Computed values

BiNO2F6 (Cmmm), under 3 GPa pressure by rVV10 (remark: doubtful: it relaxed to a cell whose proportions differ from the given one's by over 8%) => theoretical band gap 2.37 eV
MgY4Ga3 (P4/mmm) by MS2 => density of states within about 0.2 eV of the Fermi level 0.569 states/eV per atom
In6AlP4As3 (R3m) by PET-OMat-S (machine-learned potential) => volume 26.9 Å³ per atom
Mn2SnS4 (Cmmm) by r2SCAN => lattice constant a 7.361 Å, lattice constant b 10.44 Å, lattice constant c 3.665 Å, density 4.209 g/cm³, mean distance to the nearest neighbour 2.566 Å [expt.: a = 7.407, b = 10.475, c = 3.667 Å (single crystal, single-crystal and powder X-ray diffraction, on the paper's own axes); Mn2SnS4 (tetragonal): density 4.15 g/cm³ (calculated from X-ray cell)]
PbGe (P6_3mc) by r²SCAN+SOC => density of states within about 0.2 eV of the Fermi level 0.112 states/eV per atom
Ca2STe (R3m) by PBEsol => energy of formation -1.57 eV per atom
Sr5MgO6 (C2/m), +3% biaxial strain parallel to (100), zero out-of-plane strain by PBEsol => energy relative to the unstrained cell 19.16 meV/atom, mean in-plane stress, positive in tension 6.159 GPa
Mg2HfZr7Zn2 (I4mm) by vdW-DF2 => density of states within about 0.4 eV of the Fermi level 1.016 states/eV per atom, energy of mixing from MgZr4Zn and MgHf4Zn in the P4/mmm structure -1.053 meV/atom
TiCl4 (I-42m) by LDA => theoretical smallest direct gap 3.276 eV
Ga2In4N3As3 (Pmm2) by HSE06 => theoretical band gap 0.00 eV
LaPt2Sn (R-3m) by BLYP+SOC => density of states within about 0.2 eV of the Fermi level 0.511 states/eV per atom
LaYSc2Au4Al4 (C2/m) by r2SCAN => lowest optical phonon at the zone centre (negative if imaginary) 61.82 cm⁻¹
D1a MoNi4, +1.5% biaxial strain parallel to (001) by AM05 => theoretical band gap 0.00 eV [expt.: unstrained MoNi4 (I4/m): band gap 0 eV (metallic, no gap)]
Al2GeS (I-42d), -1.5% biaxial strain parallel to (110), zero out-of-plane strain by SevenNet-l3i5 (machine-learned potential) => lowest optical phonon at the zone centre (negative if imaginary) 78.39 cm⁻¹
CsBrF2 (Pnnm), at 4 GPa by r2SCAN (remark: without LO-TO splitting) => top optical phonon 451 cm⁻¹
Be2SnGeP4 (I-4) by PBEsol => bulk modulus 83 GPa